Calculated properties

formula; space group; method; remark; result; observed
tetragonal CuGa₂AsSe₂; I4̄m2; Boltzmann equation in the hybrid HSE06; -; "κ_L anisotropy (max/min) at 300 K from the HSE06 phonon BTE 1.56; lowest principal lattice thermal conductivity (LTC) at 300 K from an HSE06 phonon BTE calculation 6.28 W/mK; mean fractional phonon linewidth ⟨Γ/ω⟩ at T = 300 K from HSE06 1.5 %; mean phonon thermal conductivity at 300 K from Boltzmann transport with the HSE06 hybrid functional 8.61 W/mK"; -
BaRh2Si9; C2/c; Boltzmann equation in the hybrid HSE06; k-mesh untested; "κ_L anisotropy (max/min) at 300 K from the HSE06 phonon BTE 1.85; lowest principal lattice thermal conductivity (LTC) at 300 K from an HSE06 phonon BTE calculation 4.03 W/mK; average lattice thermal conductivity at 300 K (HSE06) 6.03 W/mK"; -
trigonal BaMnTeO₆; P312; Boltzmann equation in the hybrid HSE06; without scattering by spins; "κ_L anisotropy (max/min) at 300 K from the HSE06 phonon BTE 2.28; lowest principal lattice thermal conductivity (LTC) at 300 K from an HSE06 phonon BTE calculation 4.42 W/mK; average lattice thermal conductivity at 300 K (HSE06) 8.2 W/mK"; -
trigonal ordered Ba₀.₅Sr₀.₅Fe₂O₄; P3̄1m; Boltzmann equation in the hybrid HSE06; without scattering by spins; "κ_L anisotropy (max/min) at 300 K from the HSE06 phonon BTE 1.32; lowest principal lattice thermal conductivity (LTC) at 300 K from an HSE06 phonon BTE calculation 1.11 W/mK; average lattice thermal conductivity at 300 K (HSE06) 1.35 W/mK"; -
monoclinic Mg₂CdTe₃; Cc; Boltzmann equation in the hybrid HSE06; -; "κ_L anisotropy (max/min) at 300 K from the HSE06 phonon BTE 1.15; lowest principal lattice thermal conductivity (LTC) at 300 K from an HSE06 phonon BTE calculation 5.03 W/mK; HSE06-BTE average phonon linewidth normalized by frequency at 300 K 1.07 %; average lattice thermal conductivity at 300 K (HSE06) 5.29 W/mK"; -
tetragonal Mg₄VO₅; I4/m; Boltzmann equation in the hybrid HSE06; without scattering by spins; "κ_L anisotropy (max/min) at 300 K from the HSE06 phonon BTE 1.03; lowest principal lattice thermal conductivity (LTC) at 300 K from an HSE06 phonon BTE calculation 31.92 W/mK; average lattice thermal conductivity at 300 K (HSE06) 32.29 W/mK"; -
VOF; Pmn21; Boltzmann equation in the hybrid HSE06; without scattering by spins; "κ_L anisotropy (max/min) at 300 K from the HSE06 phonon BTE 1.62; lowest principal lattice thermal conductivity (LTC) at 300 K from an HSE06 phonon BTE calculation 8.96 W/mK; average lattice thermal conductivity at 300 K (HSE06) 11.1 W/mK"; -
tetragonal BeZnGe₂Sb₄; I4̄2m; Boltzmann equation in the hybrid HSE06; "without scattering by electrons; metallic, and in good metals electrons carry most of the heat; the lattice part leaves out scattering by electrons, so may be too high"; "κ_L anisotropy (max/min) at 300 K from the HSE06 phonon BTE 1.13; lowest principal lattice thermal conductivity (LTC) at 300 K from an HSE06 phonon BTE calculation 24.62 W/mK; average lattice thermal conductivity at 300 K (HSE06) 26.84 W/mK"; -
orthorhombic Ba₂Cu₃O₅; Cmmm; Boltzmann equation in the hybrid HSE06; without scattering by spins; "κ_L anisotropy (max/min) at 300 K from the HSE06 phonon BTE 2.13; lowest principal lattice thermal conductivity (LTC) at 300 K from an HSE06 phonon BTE calculation 3.15 W/mK; average lattice thermal conductivity at 300 K (HSE06) 4.98 W/mK"; -
α-CoSO₄; -; Boltzmann equation in the hybrid HSE06; without scattering by spins; "κ_L anisotropy (max/min) at 300 K from the HSE06 phonon BTE 1.57; lowest principal lattice thermal conductivity (LTC) at 300 K from an HSE06 phonon BTE calculation 3.67 W/mK; mean phonon thermal conductivity at 300 K from Boltzmann transport with the HSE06 hybrid functional 4.63 W/mK"; -
orthorhombic La₂InN; Cmcm; Boltzmann equation in the hybrid HSE06; "without scattering by electrons; metallic, and in good metals electrons carry most of the heat; the lattice part leaves out scattering by electrons, so may be too high"; "κ_L anisotropy (max/min) at 300 K from the HSE06 phonon BTE 2.29; lowest principal lattice thermal conductivity (LTC) at 300 K from an HSE06 phonon BTE calculation 1.71 W/mK; average lattice thermal conductivity at 300 K (HSE06) 2.85 W/mK"; -
orthorhombic Zn₄MnSe₄S; Imm2; Boltzmann equation in the hybrid HSE06; without scattering by spins; "κ_L anisotropy (max/min) at 300 K from the HSE06 phonon BTE 1.31; lowest principal lattice thermal conductivity (LTC) at 300 K from an HSE06 phonon BTE calculation 10.50 W/mK; average lattice thermal conductivity at 300 K (HSE06) 12.26 W/mK"; -
monoclinic Cu₂GaTe₃; Cc; Boltzmann equation in the hybrid HSE06; "without scattering by electrons; metallic, and in good metals electrons carry most of the heat; the lattice part leaves out scattering by electrons, so may be too high"; "κ_L anisotropy (max/min) at 300 K from the HSE06 phonon BTE 1.10; lowest principal lattice thermal conductivity (LTC) at 300 K from an HSE06 phonon BTE calculation 8.50 W/mK; average lattice thermal conductivity at 300 K (HSE06) 8.79 W/mK"; -
monoclinic MnSiO₃; C2/c; Boltzmann equation in the hybrid HSE06; without scattering by spins; "κ_L anisotropy (max/min) at 300 K from the HSE06 phonon BTE 2.90; lowest principal lattice thermal conductivity (LTC) at 300 K from an HSE06 phonon BTE calculation 1.69 W/mK; average lattice thermal conductivity at 300 K (HSE06) 2.79 W/mK"; -
trigonal InSiO₃; P3̄1m; Boltzmann equation in the hybrid HSE06; -; "κ_L anisotropy (max/min) at 300 K from the HSE06 phonon BTE 1.56; lowest principal lattice thermal conductivity (LTC) at 300 K from an HSE06 phonon BTE calculation 19.27 W/mK; mean fractional phonon linewidth ⟨Γ/ω⟩ at T = 300 K from HSE06 0.9 %; mean phonon thermal conductivity at 300 K from Boltzmann transport with the HSE06 hybrid functional 26.48 W/mK"; -
rhombohedral LaCr₃(BO₃)₄; R32; Boltzmann equation in the hybrid HSE06; without scattering by spins; "κ_L anisotropy (max/min) at 300 K from the HSE06 phonon BTE 1.03; lowest principal lattice thermal conductivity (LTC) at 300 K from an HSE06 phonon BTE calculation 8.82 W/mK; mean phonon thermal conductivity at 300 K from Boltzmann transport with the HSE06 hybrid functional 8.90 W/mK"; -
NiTeO4; P21/c; Boltzmann equation in the hybrid HSE06; without scattering by spins; "κ_L anisotropy (max/min) at 300 K from the HSE06 phonon BTE 1.77; lowest principal lattice thermal conductivity (LTC) at 300 K from an HSE06 phonon BTE calculation 14.98 W/mK; mean phonon thermal conductivity at 300 K from Boltzmann transport with the HSE06 hybrid functional 19.47 W/mK; isotropically averaged κ_ph for 20 nm grains at 300 K at the HSE06 level 6.4 W/mK"; -
monoclinic Ca₆Al₂O; C2/m; Boltzmann equation in the hybrid HSE06; "without scattering by electrons or spins, k-mesh untested; metallic, and in good metals electrons carry most of the heat; the lattice part leaves out scattering by electrons, so may be too high"; "κ_L anisotropy (max/min) at 300 K from the HSE06 phonon BTE 1.28; lowest principal lattice thermal conductivity (LTC) at 300 K from an HSE06 phonon BTE calculation 1.61 W/mK; average lattice thermal conductivity at 300 K (HSE06) 1.76 W/mK"; -
orthorhombic Y₂Te₅; Cmcm; Boltzmann equation in the hybrid HSE06+D3; "without scattering by electrons; metallic, and in good metals electrons carry most of the heat; the lattice part leaves out scattering by electrons, so may be too high"; "κ_L anisotropy (max/min) at 300 K from the HSE06 phonon BTE 4.33; lowest principal lattice thermal conductivity (LTC) at 300 K from an HSE06 phonon BTE calculation 1.30 W/mK; average lattice thermal conductivity at 300 K (HSE06) 4.15 W/mK"; -
cubic Sm₃Au₃Bi₄; I4̄3d; Boltzmann equation in the hybrid HSE06; -; "κ_L anisotropy (max/min) at 300 K from the HSE06 phonon BTE 1.00; lowest principal lattice thermal conductivity (LTC) at 300 K from an HSE06 phonon BTE calculation 1.29 W/mK; mean fractional phonon linewidth ⟨Γ/ω⟩ at T = 300 K from HSE06 1.5 %; mean phonon thermal conductivity at 300 K from Boltzmann transport with the HSE06 hybrid functional 1.29 W/mK"; -
FeCr2S4; C2/m; Boltzmann equation in the hybrid HSE06; without scattering by spins; "κ_L anisotropy (max/min) at 300 K from the HSE06 phonon BTE 2.42; lowest principal lattice thermal conductivity (LTC) at 300 K from an HSE06 phonon BTE calculation 3.82 W/mK; mean phonon thermal conductivity at 300 K from Boltzmann transport with the HSE06 hybrid functional 6.48 W/mK; isotropically averaged κ_ph for 50 nm grains at 300 K at the HSE06 level 4 W/mK"; FeCr2S4 (spinel, Fd-3m): thermal conductivity 2.8 W/(m K) (polycrystal, 298 K, hot-pressed, >90% dense, comparison method)
orthorhombic SnVO₄; Cmmm; Boltzmann equation in the hybrid HSE06; without scattering by spins; "κ_L anisotropy (max/min) at 300 K from the HSE06 phonon BTE 1.86; lowest principal lattice thermal conductivity (LTC) at 300 K from an HSE06 phonon BTE calculation 12.94 W/mK; mean phonon thermal conductivity at 300 K from Boltzmann transport with the HSE06 hybrid functional 18.46 W/mK"; -
cubic Gd₃GaO; Pm3̄m; Boltzmann equation in the hybrid HSE06; "without scattering by electrons or spins, k-mesh untested; metallic, and in good metals electrons carry most of the heat; the lattice part leaves out scattering by electrons, so may be too high"; "κ_L anisotropy (max/min) at 300 K from the HSE06 phonon BTE 1.00; lowest principal lattice thermal conductivity (LTC) at 300 K from an HSE06 phonon BTE calculation 4.44 W/mK; average lattice thermal conductivity at 300 K (HSE06) 4.44 W/mK"; -
defect chalcopyrite MnGa₂S₄; -; Boltzmann equation in the hybrid HSE06; without scattering by spins; "κ_L anisotropy (max/min) at 300 K from the HSE06 phonon BTE 1.44; lowest principal lattice thermal conductivity (LTC) at 300 K from an HSE06 phonon BTE calculation 10.28 W/mK; mean phonon thermal conductivity at 300 K from Boltzmann transport with the HSE06 hybrid functional 11.79 W/mK; isotropically averaged κ_ph for 50 nm grains at 300 K at the HSE06 level 3.9 W/mK"; -
chalcopyrite CuGaS2; I-42d; Boltzmann equation in the hybrid HSE06; -; "κ_L anisotropy (max/min) at 300 K from the HSE06 phonon BTE 1.12; lowest principal lattice thermal conductivity (LTC) at 300 K from an HSE06 phonon BTE calculation 9.05 W/mK; HSE06-BTE average phonon linewidth normalized by frequency at 300 K 3.25 %; average lattice thermal conductivity at 300 K (HSE06) 9.41 W/mK"; thermal conductivity 9.3 W/(m K) (295 K)
ScMo2O6; P21; Boltzmann equation in the hybrid HSE06; without scattering by spins; "κ_L anisotropy (max/min) at 300 K from the HSE06 phonon BTE 1.23; lowest principal lattice thermal conductivity (LTC) at 300 K from an HSE06 phonon BTE calculation 8.69 W/mK; average lattice thermal conductivity at 300 K (HSE06) 9.61 W/mK"; -
sarcopside-type Ni₃(PO₄)₂; P2₁/c; Boltzmann equation in the hybrid HSE06; without scattering by spins; "κ_L anisotropy (max/min) at 300 K from the HSE06 phonon BTE 1.70; lowest principal lattice thermal conductivity κ_lat at T = 300 K with the HSE06 hybrid functional 5.05 W/mK; mean phonon thermal conductivity at 300 K from Boltzmann transport with the HSE06 hybrid functional 7.06 W/mK"; -
Ca2In2S5; P-3m1; Boltzmann equation in the hybrid HSE06+D3; -; "κ_L anisotropy (max/min) at 300 K from the HSE06 phonon BTE 5.10; coherence fraction κ_C/κ_L at 300 K (HSE06, BTE) 1.90 %; HSE06-BTE average phonon linewidth normalized by frequency at 300 K 1.17 %; lowest principal lattice thermal conductivity (LTC) at 300 K from an HSE06 phonon BTE calculation 2.18 W/mK; average lattice thermal conductivity at 300 K (HSE06) 8.12 W/mK"; -
orthorhombic VO; Pmmn; Boltzmann equation in the hybrid HSE06; without scattering by spins; "κ_L anisotropy (max/min) at 300 K from the HSE06 phonon BTE 1.37; lowest principal lattice thermal conductivity (LTC) at 300 K from an HSE06 phonon BTE calculation 49.38 W/mK; mean phonon thermal conductivity at 300 K from Boltzmann transport with the HSE06 hybrid functional 58.33 W/mK"; -
monoclinic Cu₂CoSiO₅; C2/m; Boltzmann equation in the hybrid HSE06; without scattering by spins; "κ_L anisotropy (max/min) at 300 K from the HSE06 phonon BTE 2.53; lowest principal lattice thermal conductivity (LTC) at 300 K from an HSE06 phonon BTE calculation 1.69 W/mK; mean phonon thermal conductivity at 300 K from Boltzmann transport with the HSE06 hybrid functional 2.92 W/mK"; -
orthorhombic RbV(HPO₃)₂; Cmc2₁; Boltzmann equation in the hybrid HSE06; without scattering by spins; "κ_L anisotropy (max/min) at 300 K from the HSE06 phonon BTE 2.98; lowest principal lattice thermal conductivity (LTC) at 300 K from an HSE06 phonon BTE calculation 0.90 W/mK; average lattice thermal conductivity at 300 K (HSE06) 2.05 W/mK"; -
orthorhombic Y₃AgN; Imma; Boltzmann equation in the hybrid HSE06; "without scattering by electrons; metallic, and in good metals electrons carry most of the heat; the lattice part leaves out scattering by electrons, so may be too high"; "κ_L anisotropy (max/min) at 300 K from the HSE06 phonon BTE 1.16; lowest principal lattice thermal conductivity (LTC) at 300 K from an HSE06 phonon BTE calculation 3.55 W/mK; mean phonon thermal conductivity at 300 K from Boltzmann transport with the HSE06 hybrid functional 3.76 W/mK"; -